Calculated properties

## Ba2SnTiO6 [P4mm]
HSEsol results
calculated smallest direct gap: 4.167 eV

## ZrSiC2 [P3m1]
HSE06 results
calculated smallest direct gap: 1.341 eV

## Pb2ZnO3 [P4mm]
HSE06@PBE results
calculated smallest direct gap: 2.548 eV

## ZnSiN2 [R3m], biaxial ε∥ = +1.6%, (0001) plane
PBEsol results
volume: 11 Å³/atom

## As4Ga3AlN8 [P3m1]
PBEsol results
density: 4.858 g/cm³
mean distance to the nearest neighbour: 1.949 Å
lattice constant a: 3.099 Å
lattice constant c: 26.63 Å
mean distance from the As site to its 4 nearest neighbours: 2.255 Å

## CuSbOSe [R3m]
SevenNet-0 (machine-learned potential) results
volume: 19 Å³/atom

## Na6SbBi [P-6m2], ε_[0001] = -1%, uniaxial
revPBE results
volume: 32 Å³/atom

## ZrN [P6_3/mmc]
r2SCAN results
elastic constant C33: 547.7 GPa
elastic constant C44: 81.95 GPa
Poisson's ratio (Hill average): 0.276
longitudinal speed of sound in a polycrystal: 7.642 km/s
transverse speed of sound in a polycrystal: 4.251 km/s
elastic Debye temperature: 606.3 K
experimental value: ZrN (Fm-3m): Poisson's ratio 0.22 (sound velocity), Debye temperature 515 K (calorimetric)

## BaSrHf2O6 [P4/mmm], ε_[001] = +0.5%, uniaxial
r2SCAN results
energy relative to the unstrained cell: 0.308 meV/atom
uniaxial stress, positive in tension: 1.603 GPa

## GaAl3S6 [R3]
PBE results
remark: without LO-TO splitting
highest zone-center phonon: 385 cm-1

## CuSe [Cmcm], biaxial ε∥ = -1.6%, (001) plane
PBE results
density of states within about 0.4 eV of the Fermi level: 0.324 states/eV per atom

## cubic double perovskite Sr2ZnMoO6, biaxial ε∥ = -2%, (110) plane
PBE results
electron effective mass: 1.56 m_e

## LiCa3MgB3N6 [R-3m], biaxial ε∥ = +1.2%, (0001) plane
SevenNet-l3i5+D3(BJ) (machine-learned potential) results
volume: 12 Å³/atom

## WTiSi2 [Pm], ε_[100] = +1.6%, uniaxial
PBEsol results
longest distance from Si to its first shell of neighbours: 2.656 Å
mean transverse strain: -0.410 %

## MoSeTe, atomically thin sheet
LAK results
calculated smallest direct gap: 1.246 eV

## BiSbSe3 [Cm], at 3 GPa
PBE+D3(BJ) results
lattice constant a: 14.33 Å
lattice constant b: 3.944 Å
lattice constant c: 8.788 Å
density: 7.604 g/cm³
mean distance to the nearest neighbour: 2.722 Å
shortest distance from Se to its first shell of neighbours: 2.651 Å